DFT results

DFT-HSE06 gives orthorhombic AlLiCs2As2 (space group #72) a calculated minimum vertical gap between the valence and conduction bands of 2.26 eV.
DFT-r2SCAN gives trigonal Be8Cu3Si (space group #156) a ΔEf of -0.01 eV per atom.
r²SCAN+U+rVV10 gives triclinic Co4(HPO2Cl)(H2PO2)3Cl4·4H2O (space group #1) a rigidity modulus of 9 GPa and a Young modulus of 22 GPa.
r²SCAN+rVV10 predicts that orthorhombic Bi2Ba5O2 (space group #62) has a mean atomic volume of 35.4 Å³/atom.
DFT-r2SCAN gives Ba4Al6O13 (space group R32) a calculated E_gap of 4.08 eV.
DFT-r2SCAN predicts that Ni8Sn4AsTe7 (space group P63mc) has a net spin moment of 0.00 μB/atom.
DFT-PBEsol gives tetragonal IrNb (space group #123) a mean atomic volume of 15.6 Å³/atom. In experiments on it, the volume is 15.68 Å³/atom (diffraction).
G₀W₀@r²SCAN (with r²SCAN's spin-orbit coupling added) gives monoclinic Zr3TeO8 (space group #14) a calculated direct QP gap (G₀W₀+SOC) of 4.46 eV and a calculated difference between the direct and fundamental band gaps (G0W0+SOC) of 0.00 eV.
DFT-r2SCAN gives trigonal Pt2B (space group #164) a mean atomic volume of 13.2 Å³/atom.
DFT-r2SCAN predicts that tetragonal Hf6BiCeSi8O32 (space group #82) has a bulk modulus K of 214 GPa.
r²SCAN+rVV10 predicts that monoclinic Bi2Ca5Se2 (space group #12) has a ΔEf of -1.43 eV per atom.
DFT-r2SCAN predicts that orthorhombic GaFe2Mn3Ge2 (space group #63) has a mean atomic volume of 13.7 Å³/atom.
DFT-r2SCAN gives rhombohedral Zn3IO6 (space group #146) a volumetric mass density of 5.83 g cm⁻³ and an atomization energy per atom of 3.32 eV per atom.
r²SCAN+rVV10 gives rhombohedral Be7O6S (space group #146) a volumetric mass density of 2.92 g cm⁻³, an E_compound − E_competing phases of 163 meV per atom and an atomization energy per atom of 5.97 eV per atom.
r²SCAN+U+rVV10 predicts that VO[BO2F(OH)] (space group P212121) has a volumetric mass density of 2.96 g cm⁻³ and an E_compound − E_competing phases of 62 meV per atom.
DFT-r2SCAN predicts that triclinic Ca3N4 (space group #2) has a ΔEf of -0.77 eV per atom.
DFT-r2SCAN gives K2LiGdH6 (space group Fm-3m) a calculated minimum vertical gap between the valence and conduction bands of 2.97 eV.
r²SCAN+rVV10 gives cubic As4S6(111) (space group #227) an ionization potential (IP) of 6.02 eV.
DFT-r2SCAN predicts that monoclinic ordered Mg0.125Zn0.875O (space group #8) has a ΔEf of -1.79 eV per atom.
DFT-HSE06 predicts that trigonal Hf2ThSe6 (space group #162) has a calculated E_gap of 1.96 eV.
DFT-r2SCAN predicts that trigonal IrPd3Te4(10-11) (space group #164) has a surface energy of 0.51 J/m2.
band alignment (HSE06, as a correction to r²SCAN+rVV10) predicts that orthorhombic MgLi6Te4(110) (space group #63) (against: InP) (remark: from the mean of two faces 0.5 eV apart) has an electron injection barrier from InP at the most stable face (HSE06) of 2.13 eV, a VBO for holes coming from InP (HSE06, most stable face) of -0.31 eV and a barrier height min(Φe, Φh) from InP at the HSE06 level of -0.31 eV.
DFT-r2SCAN predicts that HfZrN2 (space group I41/amd) has a net spin moment of 0.00 μB/atom.
DFT-r2SCAN gives orthorhombic Ti2CrO5 (space group #63) a rigidity modulus of 85 GPa and a Young modulus of 223 GPa.
r²SCAN+rVV10 gives tetragonal W2Nb3Si3C(210) (space group #123) a surface energy of 2.04 J/m2.
r²SCAN+rVV10 predicts that monoclinic LaRb2Sb4O12F (space group #12) has a volumetric mass density of 4.89 g cm⁻³ and an atomization energy per atom of 4.68 eV per atom.
DFT-r2SCAN predicts that the (001) surface of Hf4AsN4Te (space group Pmmm) has a work function φ of 5.42 eV.
DFT-HSE06 predicts that cubic WMg3O6 (space group #206) has a calculated E_gap of 4.94 eV.
DFT-r2SCAN predicts that cubic Sn4Cu3Pd12 (space group #220) has a net spin moment of 0.00 μB/atom.
DFT-r2SCAN predicts that trigonal SnSc4CsO2Te2 (space group #164) has a ΔEf of -1.59 eV per atom.
r²SCAN+rVV10 gives monoclinic TaCsS3 (space group #4) a rigidity modulus of 12 GPa and a Young modulus of 29 GPa.
DFT-PBEsol predicts that orthorhombic ZrBeF6 (space group #62) has a ΔEf of -3.56 eV per atom.